We ran DFT-PBEsol on Be2Cd2ZnTe5 (R3m) and found that its V/N is 27.9 Å3/atom.
We ran MACE-MPA-0 (machine-learned potential) on TiNi2Si2 (I4/mmm) and found that its V/N is 13.1 Å3/atom.
When antiperovskite Sr3SnO (Pm-3m) is calculated with MACE-MPA-0 (machine-learned potential), the V/N is 27.5 Å3/atom.
We ran DFT-HSE06 on ordered Sn2.5Ge1.5C (R3m, #160) (under 4 GPa pressure) and found that its V/N is 22.2 Å3/atom.
We ran PET-OMAD-S (machine-learned potential) on Co1 Hf1 Ni1 Si3 (R3m, #160) and found that its V/N is 14.3 Å3/atom.
We ran HSE12s on moganite (SiO2) (C2/c) (-1.5% biaxial strain in the (100) plane) and found that its V/N is 12.9 Å3/atom. Experiment gives unstrained SiO2 (C2/c) a volume of 12.67 Å³/atom (298 K, diffraction).
We ran HISS on Ba2 Ga3 Si1 (P6/mmm, #191) (biaxial ε∥ = -3%, (11-20) plane) and found that its V/N is 26.4 Å3/atom.
When platinum(IV) sulfide (Fd-3m, #227) is calculated with MS-B86bl, the V/N is 21.2 Å3/atom. Experimentally, PtS2 (P-3m1) has a volume of 18.26 Å³/atom (diffraction).
We ran HSE06+D3(BJ) on ZnN6 (P21/c) (+0.75% uniaxial strain along [010]) and found that its V/N is 13.9 Å3/atom.
We ran DFT-PBEsol on As1 Bi1 Cd1 Sn1 (I2_12_12_1, #24) and found that its V/N is 32.2 Å3/atom.
We ran DFT (LDA) on As1 Ba1 Pt2 (I-42d, #122) (under 1.5 GPa pressure) and found that its V/N is 26.0 Å3/atom.
We ran MS1 on Cs1 H6 Ir1 K1 Rb1 (F-43m, #216) and found that its V/N is 17.1 Å3/atom.
We ran HSE06+D3 on I1 La1 Pt1 (P-3m1, #164) (biaxial ε∥ = +1.5%, (0001) plane) and found that its V/N is 33.1 Å3/atom.
We ran DFT-PBEsol on Pt5 Ta1 (C2/m, #12) (biaxial ε∥ = -1.5%, (001) plane) and found that its V/N is 15.1 Å3/atom.
When InSiTe3 (P-31m) (-2.4% uniaxial strain along [1-100]) is calculated with vdW-DF2, the V/N is 35.5 Å3/atom.
We ran HSE12 on Gd1 Ni4 Sn1 (Cmmm, #65) (remark: doubtful) and found that its V/N is 16.2 Å3/atom.
When WTaCu2 (P-6m2) is calculated with DFT-r2SCAN, the V/N is 14.6 Å3/atom.
We ran DFT-HSE06 on ordered Sn0.375Si0.625 (R3m, #160) (under 8 GPa pressure) and found that its V/N is 23.0 Å3/atom.
When AlB2-type scandium diboride is calculated with DFT-r2SCAN, the V/N is 10.1 Å3/atom. Measurements on ScB2 (P6/mmm) find a volume of 10.08 Å³/atom (diffraction).
When Cd5 Mg1 Te7 Zn1 (Cm, #8) (under 3 GPa pressure) is calculated with DFT-HSE06, the V/N is 32.0 Å3/atom.
We ran DFT-r2SCAN on Cu2 Mg1 S4 Si1 (I-42m, #121) and found that its V/N is 18.5 Å3/atom. In the lab, Cu2 Mg1 S4 Si1 (Pmn21) shows a volume of 18.83 Å³/atom (293 K, diffraction).
When Co1 Ga4 Ge4 Ni3 (I-42m, #121) (uniaxial strain ∥ [110]: -2.4%) is calculated with DFT-r2SCAN, the V/N is 14.2 Å3/atom.
We ran MACE-MPA-0 (machine-learned potential) on ordered Ga0.2In0.8As (Cm, #8) and found that its V/N is 28.5 Å3/atom.
We ran r2SCAN+D3(BJ) on ordered AlP0.6As0.4 (Imm2, #44) and found that its V/N is 21.1 Å3/atom.
When LaSn2Ge2 (P-3m1) is calculated with DFT-HSE06, the V/N is 26.7 Å3/atom.
We ran DFT-HSE06 on V5Cr (P4/mmm) and found that its V/N is 12.7 Å3/atom.
When Au1 Ga3 Ge2 Mg3 (P-62m, #189) is calculated with DFT-PBEsol, the V/N is 18.2 Å3/atom.
We ran PET-OMat-S (machine-learned potential) on F6 K1 Rh1 (R-3, #148) (under 5 GPa pressure) and found that its V/N is 13.1 Å3/atom.
We ran DFT-r2SCAN on ordered In0.8Ga0.2Sb (Imm2, #44) and found that its V/N is 33.9 Å3/atom.
When Zn2SeTe (P-4m2) (+0.5% uniaxial strain along [001]) is calculated with DFT-r2SCAN, the V/N is 25.6 Å3/atom.
We ran HISS on Co2 Ni2 Ru1 (R-3m, #166) (biaxial ε∥ = -0.8%, (0001) plane) (remark: doubtful) and found that its V/N is 12.7 Å3/atom.
We ran HSE12s on white tin (tin) (uniaxial strain ∥ [100]: -1.2%) and found that its V/N is 27.2 Å3/atom. Experimentally, unstrained Sn (I41/amd) has a volume of 27.05 Å³/atom (diffraction).